Simulation summary

Pb7S5SeTe (space group Imm2); r2SCAN; cell length a 4.294 Å; b-axis lattice constant 6.112 Å; c 30.27 Å
Y8Ge5Te (space group I-4), Si replacing Ge (site 1 of 2), site fraction 1/10; r2SCAN; cell length a 8.933 Å; c 8.820 Å; avg. dopant–NN distance (8 neighbors) 3.044 Å; lattice volume change on a per-atom basis -0.147 %
scandium rhodium copper boride (Sc2Rh4Cu2B) (space group I4/mmm); r2SCAN; cell length a 5.719 Å; c 7.481 Å
Rb3WO3F3 (space group R3); PBEsol; cell length a 6.441 Å; c 15.78 Å
CuF3, sheet; HSE06; cell length a 5.024 Å; distance between the outermost atomic planes 2.027 Å
InGaSSe (space group C2/m); r2SCAN+D3(BJ); cell length a 10.68 Å; b-axis lattice constant 3.850 Å; c 10.12 Å
barium selenide (Ba2Se3) (space group Cmc2_1), Cs replacing Ba, site fraction 1/12; r2SCAN; cell length a 8.669 Å; b-axis lattice constant 9.065 Å; c 8.554 Å; avg. dopant–NN distance (7 neighbors) 3.569 Å; lattice volume change on a per-atom basis 0.495 %
yttrium tin carbide (Y3SnC) (space group R-3m), O replacing C, site fraction 1/7; r2SCAN; cell length a 6.885 Å; c 8.432 Å; avg. dopant–NN distance (6 neighbors) 2.448 Å; lattice volume change on a per-atom basis -1.103 %
zirconium niobium carbide (Zr2Nb2C3) (space group R-3m); r2SCAN; cell length a 3.225 Å; c 31.66 Å
cesium tin mercury bromide (Cs2SnHgBr6) (space group Fm-3m); r2SCAN; cell length a 11.41 Å
titanium tantalum antimonide (Ti2TaSb) (space group P4/mmm); r2SCAN; cell length a 3.467 Å; c 5.998 Å; ρ 9.179 g/cm³; mean nearest-neighbour (NN) spacing 2.867 Å; separation of the closest pair of atoms 2.861 Å
HfZrNb2N4 (space group C2/m); r2SCAN; cell length a 10.52 Å; b-axis lattice constant 3.175 Å; c 5.496 Å; angle between the a and c axes of the conventional cell 99.21 degrees
K-Tl compound KTl, thin film exposing the (11-20) face, approximately 11 Å thick; PBEsol; cell length a 9.237 Å; b-axis lattice constant 12.39 Å; mean nearest-neighbour (NN) spacing 3.340 Å; distance between the outermost atomic planes 9.179 Å
magnesium cadmium zinc oxide (MgCd3Zn2O6) (space group R3), Hg replacing Cd, site fraction 1/12; HSE06; cell length a 5.887 Å; c 16.87 Å; avg. dopant–NN distance (4 neighbors) 2.220 Å; lattice volume change on a per-atom basis 0.209 %
strontium copper oxide (SrCu2O3) (space group Pmmn), Ba replacing Sr, site fraction 1/8; r2SCAN; cell length a 3.935 Å; b-axis lattice constant 11.49 Å; c 3.561 Å; avg. dopant–NN distance (8 neighbors) 2.738 Å; lattice volume change on a per-atom basis 1.675 %
lanthanum gold gallium germanide (La2Au4GaGe3) (space group P-4m2), Cu replacing Ga, site fraction 1/4; r2SCAN; cell length a 4.428 Å; c 10.62 Å; avg. dopant–NN distance (4 neighbors) 2.626 Å; lattice volume change on a per-atom basis -0.448 %
Ga3NAsSb (space group Imm2); r2SCAN; cell length a 3.748 Å; b-axis lattice constant 3.911 Å; c 16.46 Å; ρ 5.780 g/cm³; mean nearest-neighbour (NN) spacing 2.281 Å; separation of the closest pair of atoms 2.094 Å
Ru-Cu-Zn compound RuCuZn2 (space group P4/mmm); r2SCAN; cell length a 3.966 Å; c 3.295 Å
Sc-Ru-Pt compound Sc3RuPt2, thin film exposing the (10-10) face, film thickness ~12 Å, {211}-oriented with respect to the parent cubic axes; PBEsol; cell length a 4.556 Å; b-axis lattice constant 5.590 Å; mean nearest-neighbour (NN) spacing 2.686 Å; distance between the outermost atomic planes 10.44 Å
Ca-In-Ga compound Ca3InGa (space group Cmcm); r2SCAN; cell length a 5.329 Å; b-axis lattice constant 20.89 Å; c 5.328 Å; ρ 3.413 g/cm³; mean nearest-neighbour (NN) spacing 3.207 Å; separation of the closest pair of atoms 3.182 Å
Zr3In2Al (space group P4/mmm); r2SCAN; cell length a 3.102 Å; c 13.12 Å
LaFBrI (space group R3m), Cl replacing I, site fraction 1/7; r2SCAN+D3(BJ); cell length a 4.238 Å; c 22.37 Å; avg. dopant–NN distance (6 neighbors) 2.994 Å; lattice volume change on a per-atom basis -0.750 %
Ti-Au compound TiAu2 (space group I4/mmm), Sn replacing Ti, doped with 11.1% tin; r2SCAN; cell length a 3.461 Å; c 8.605 Å; avg. dopant–NN distance (10 neighbors) 2.875 Å; lattice volume change on a per-atom basis 1.834 %
Nb-Mo-Al compound Nb2MoAl9 (space group C2/m); r2SCAN; cell length a 9.284 Å; b-axis lattice constant 3.872 Å; c 11.32 Å
lanthanum titanium iron oxide (LaTi2FeO6) (space group R3); r2SCAN; cell length a 5.389 Å; c 13.64 Å
NaNdTiO4 (space group P4/nmm); PBEsol; cell length a 3.712 Å; c 12.88 Å; vs observed: a = 3.755, c = 12.848 Å (single crystal, single-crystal X-ray diffraction)
lithium oxide (LiO) (space group C2/m), Mg replacing Li, site fraction 1/24; HSE06; cell length a 5.662 Å; b-axis lattice constant 3.480 Å; c 3.925 Å; avg. dopant–NN distance (5 neighbors) 2.014 Å; lattice volume change on a per-atom basis 2.137 %
Zn4S2SeTe (space group P-4m2); r2SCAN; cell length a 4.001 Å; c 11.22 Å
KCN (space group Pmmn); HSE06; cell length a 4.234 Å; b-axis lattice constant 6.177 Å; c 5.308 Å; vs observed: a = 4.192 Å (5 K, neutron powder diffraction, on the paper's own axes)
Cu, substitutional Sb dopant, site fraction 1/27; r2SCAN; cell length a 3.621 Å; avg. dopant–NN distance (12 neighbors) 2.627 Å; lattice volume change on a per-atom basis 3.745 %
HfNbPd, (100) film, about 8 Å thick (on the ordered crystal's own axes); PBEsol; cell length a 3.381 Å; b-axis lattice constant 9.249 Å; mean nearest-neighbour (NN) spacing 2.659 Å; distance between the outermost atomic planes 6.636 Å
beta-As2Te3 (space group R-3m), S replacing As, site fraction 1/14; r2SCAN+D3(BJ); cell length a 4.082 Å; c 29.51 Å; avg. dopant–NN distance (6 neighbors) 3.156 Å; lattice volume change on a per-atom basis 1.340 %